thallium indium chromium fluoride (Tl2InCrF6) [No. 225] by PBE+U -> volume 18.7 Å³/atom
copper selenide (Cu2Se) [No. 224] by HSE06 -> theoretical smallest direct gap 2.989 eV; vs measured: Cu2Se (α, Fm-3m): band gap = 1.25 eV
LiCu2Al2 [P4/nmm] by PBEsol -> theoretical band gap 0.00 eV
In2Ga2SSe3 [P3m1], +1.5% uniaxial strain along [1-100] by LDA -> theoretical smallest direct gap 0.175 eV
WSeTe [No. 187] by PET-OMat-S+D3(BJ) (machine-learned potential) -> volume 22.1 Å³/atom
InGa3Te2Se2 [P3m1] by SevenNet-0+D3(BJ) (machine-learned potential) -> shear modulus (Hill average) 10.22 GPa, Young's modulus (Hill average) 26.99 GPa, elastic constant C11 55.19 GPa, elastic constant C12 24.94 GPa, elastic constant C13 11.19 GPa, elastic constant C33 33.53 GPa
Si2CO6 [No. 5] by PBE0@PBE -> theoretical smallest direct gap 9.417 eV
intermetallic MgMn6Sn6 [No. 191], +2% biaxial strain parallel to (0001) by MACE-MPA-0 (machine-learned potential) -> energy relative to the unstrained cell 6.567 meV/atom, mean in-plane stress, positive in tension 2.711 GPa
wurtzite SiC by r²SCAN -> volume 10.3 Å³/atom; vs measured: volume = 10.34 Å³/atom (diffraction)
calcium zinc oxide (Ca2Zn5O7) [No. 160] by MACE-MPA-0 (machine-learned potential) -> volume 14.0 Å³/atom
Pb2Cd2SSe3 [Pm] by LDA (VWN) -> theoretical smallest direct gap 0.474 eV
lithium tantalum niobium oxide (Li2TaNbO6) [No. 148], under uniaxial strain of +1% in the [11-20] direction by PBEsol -> lattice constant a 5.175 Å, lattice constant c 13.68 Å, density 5.991 g/cm³, mean distance to the nearest neighbour 1.984 Å, shortest distance from Ta to its first shell of neighbours 1.983 Å, longest distance from Ta to its first shell of neighbours 1.987 Å
hafnium zirconium titanium sulfide (HfZr2TiS8) [No. 111] by PBE -> theoretical smallest direct gap 0.676 eV
Pb4S2SeTe [Pm] by rev-vdW-DF2 -> hole mass (harmonic mean over directions) 0.212 m_e
hexagonal Gd2O3 [No. 164] by PBE -> net magnetic moment 2.80 μB/atom
GeSc2Se4, 2D sheet by rev-vdW-DF2 (remark: doubtful) -> electron affinity 5.17 eV